We ran r²SCAN+rVV10 on PaO2F (R-3m) and found that its volume per atom is 12.8 A^3/atom.
In the lab, PbI2 (R-3m) shows a volume of 41.84 Å³/atom (diffraction). We ran DFT-PBE on plumbous iodide (Cm, monoclinic) and found that its volume per atom is 49.2 A^3/atom.